Boltzmann equation in PET-MAD, on a structure that the potential relaxed and DFT didn't predicts that tetragonal O2Sn (space group P4_2/mnm) (temperature: 300) has a relative coherence contribution to the lattice thermal conductivity at room temperature (BTE, machine-learned potential) of 0.00 %, a four-phonon scattering rate normalized to the total rate for heat-carrying phonons at room temperature (BTE with MLP force constants) of 4.0 %, a Λ_50 at room temperature (phonon BTE, MLIP) of 67.4 nm, a lattice thermal conductivity along the a axis at room temperature from the Boltzmann transport equation with a machine learning interatomic potential of 37.51 W/m·K, a κ_ph,b (300 K, MLIP + BTE) of 37.51 W/m·K and a lattice thermal conductivity along the c axis at room temperature (BTE, MLIP) of 59.07 W/m·K. In experiments on it, the thermal conductivity is 55 W/(m K) (rutile, in the basal plane) and the thermal conductivity is 98 W/(m K) (along c, 300 K).
Boltzmann equation in PET-MAD, on a structure that the potential relaxed and DFT didn't predicts that tetragonal AgGaSe2 (space group I-42d) (temperature: 300) has a relative coherence contribution to the lattice thermal conductivity at room temperature (BTE, machine-learned potential) of 12.65 %, a four-phonon scattering rate normalized to the total rate for heat-carrying phonons at room temperature (BTE with MLP force constants) of 27.1 %, a Λ_50 at room temperature (phonon BTE, MLIP) of 13.8 nm, a lattice thermal conductivity along the a axis at room temperature from the Boltzmann transport equation with a machine learning interatomic potential of 0.99 W/m·K, a κ_ph,b (300 K, MLIP + BTE) of 0.99 W/m·K and a lattice thermal conductivity along the c axis at room temperature (BTE, MLIP) of 0.85 W/m·K. When it is measured, the thermal conductivity is 1.1 W/(m K) (single crystal, in the basal plane) and the thermal conductivity is 1 W/(m K) (single crystal, along c).
Boltzmann equation in PET-MAD, on a structure that the potential relaxed and DFT didn't gives pyrochlore La2O7Sn2 (temperature: 300, grain: 20) a relative coherence contribution to the lattice thermal conductivity at room temperature (BTE, machine-learned potential) of 7.88 %, a four-phonon scattering rate normalized to the total rate for heat-carrying phonons at room temperature (BTE with MLP force constants) of 8.9 %, a Λ_50 at room temperature (phonon BTE, MLIP) of 68.2 nm, a lattice thermal conductivity along the a axis at room temperature from the Boltzmann transport equation with a machine learning interatomic potential of 6.02 W/m·K, a κ_ph,b (300 K, MLIP + BTE) of 6.02 W/m·K and a lattice thermal conductivity along the c axis at room temperature (BTE, MLIP) of 6.02 W/m·K.
Boltzmann equation in PET-MAD, on a structure that the potential relaxed and DFT didn't gives trigonal Ag2AlGaO4 (space group P-3m1) (temperature: 300) a relative coherence contribution to the lattice thermal conductivity at room temperature (BTE, machine-learned potential) of 1.13 %, a four-phonon scattering rate normalized to the total rate for heat-carrying phonons at room temperature (BTE with MLP force constants) of 9.8 %, a Λ_50 at room temperature (phonon BTE, MLIP) of 51.7 nm, a lattice thermal conductivity along the a axis at room temperature from the Boltzmann transport equation with a machine learning interatomic potential of 30.37 W/m·K, a κ_ph,b (300 K, MLIP + BTE) of 30.37 W/m·K and a lattice thermal conductivity along the c axis at room temperature (BTE, MLIP) of 27.94 W/m·K.